Formula & Space group & System & expt. & Theory & Remark & Result \\
\hline
Li2TaNbO6 & No. 146 & O_{i}[0], 40 atoms per supercell, pure elements as reference & - & PBEsol & - & formation energy E_f 1.52 eV \\
Sn3Se5S & R3 & sheet, 1 layer & bulk Sn3Se5S (alloy, P-3m1): optical gap = 1.41 eV (300 K, piezoreflectance) & HSE06@PBE & - & calculated VBM–CBM gap 1.48 eV \\
CoNi2Si6(10-10) surface & No. 164 & 9.8 Å thick film & - & PBEsol & - & density of states N(E) averaged over approximately EF ± 0.2 eV 0.326 states/eV per atom \\
L10 MnGa & No. 123 & - & - & PET-OMat-S (machine-learned potential) & - & enthalpy of formation -0.15 eV atom⁻¹ \\
TaWN2(11-20) surface & No. 187 & 8.7 Å thick film & - & PBEsol & - & E_vac − EF 4.50 eV \\
TaV2W3 & No. 65 & - & - & LDA & - & calculated VBM–CBM gap 0.00 eV \\
silicon(001) surface & No. 12 & hydrogen-terminated film, 4.7 Å thick & - & PBE & - & E_surf with the bulk solid and H2 molecules as reference states -0.007 J/m² \\
PtCu2 & No. 164 & - & - & PBE & - & unit cell dimension a 2.698 angstrom; lattice constant c 6.397 angstrom \\
CuPt-ordered Al0.5Ga0.5As(11-20) surface & - & 8.1 Å thick film & - & PBE & - & mean NN distance 2.468 angstrom; film thickness measured between the outermost atomic centers 6.628 angstrom; minimum atomic pair distance r_min 2.450 angstrom \\
Y2Ni2BiSb(11-20) surface & No. 160 & 4.5 Å thick film & - & BLYP & - & electron affinity 2.42 eV \\
LiMgAs(110) surface & No. 216 & 8.8 Å thick film & - & r²SCAN & doubtful & film thickness measured between the outermost atomic centers 6.639 angstrom \\
zinc-blende InAs & F-43m & neutral In vacancy, 32-atom cell, As-rich & - & SevenNet-0 (machine-learned potential) & - & formation energy E_f 1.26 eV \\
trigonal tellurium(10-11) surface & - & 12.8 Å thick film & - & PBE & doubtful: it includes the strain energy of another functional's geometry & surface formation energy 0.25 J/m² \\
KBiS2 & P4/mmm & (110) surface, 11.8 Å film & bulk KBiS2 (alloy, Fm-3m): band gap = 1.23 eV (diffuse reflectance) & PBE & - & calculated direct band gap 0.150 eV \\
AuCu2AsS4 & No. 111 & Mg_{Au}, 1 in every 4 substituted & - & MACE-MPA-0 (machine-learned potential) & - & energy of substitution -2.69 eV \\
TaMoCN & No. 187 & Mo_{Ta}[0] (next to 6 N), 32 atoms per supercell, pure elements as reference & - & PBEsol & - & formation energy E_f 0.83 eV \\